Simulation summary

Compound; Symmetry; System; Theory; Remark; Computed Eg [eV]; experiment
AgLi3I4; I-42m; -; DD-r2SCANH; -; 5.64; -
AlTi; Cm; -; HISS; -; 0.00; AlTi (P4/mmm): band gap = 0 eV (metallic, no gap)
ZnK2MgH4F2; I4/mmm; -; HSE06; -; 2.11; -
Sb3Al2N5; I-4m2; on the lattice of In3Al2N5; PBEsol; -; 0.00; -
AlSc3N4; Cmmm; -0.5% biaxial strain in the (001) plane; mBJ; -; 1.23; -
Na2SnTeO6; R3; -; DD-RSH-CAM; -; 6.59; -
InCuTi; P63/mmc; -; LDA (VWN); -; 0.00; -
MoTa2CB2; Pm; -; r2SCAN+D3(BJ); -; 0.00; -
BaRhAsO6; P312; -; HSE06; -; 1.58; -
ZrSrO3; C2/m; -; HSE06; -; 5.30; -
CdCN2; R-3m; +1% biaxial strain in the (0001) plane; GW (G0W0 from HSE06); -; 4.16; -
Al3PAsSb; C222; -3% uniaxial strain along [010], other dimensions held; B3PW91; -; 1.97; -
Co2MoW3; Fmm2; on the lattice of Nb3MoCo2; PBEsol; -; 0.00; -
Al3CuNiCo; P3m1; +1.6% biaxial strain in the (11-20) plane; r²SCAN; -; 0.00; -
Mg3Sn3S4Se2; P3m1; -; HSE12s; -; 0.00; -
Pt2Au; P-3m1; on the lattice of IrPt2; WC; -; 0.00; -
GeSi3; P3m1; at 4 GPa; LDA; -; 0.23; -
Pd2Ta; Cmcm; -; HISS+SOC; doubtful; 0.00; -
Bi3Sr2; C2/m; -; rev-vdW-DF2; -; 0.00; -
ZnTiO3; Cmc21; +1.5% uniaxial strain along [010]; DD-RSH-CAM; -; 5.21; unstrained ZnTiO3 (R-3): band gap = 3.1 eV
27R-SiC; R3m; +3% uniaxial strain along [1-100]; mBJ; -; 2.73; SiC (4H, P63mc): band gap = 3.28 eV (p-type)
Ti2O3; C2/m; -; PBEsol+DMFT; -; 0.00; Ti2O3 (corundum): band gap = 0.1 eV (approximate, low-temperature semiconducting phase)
GaAgMn; P63/mmc; -; HSE06; -; 0.00; -
cubic BiLi3; Fm-3m; -; HSE06; -; 0.83; band gap = 0.7 eV (thermal gap)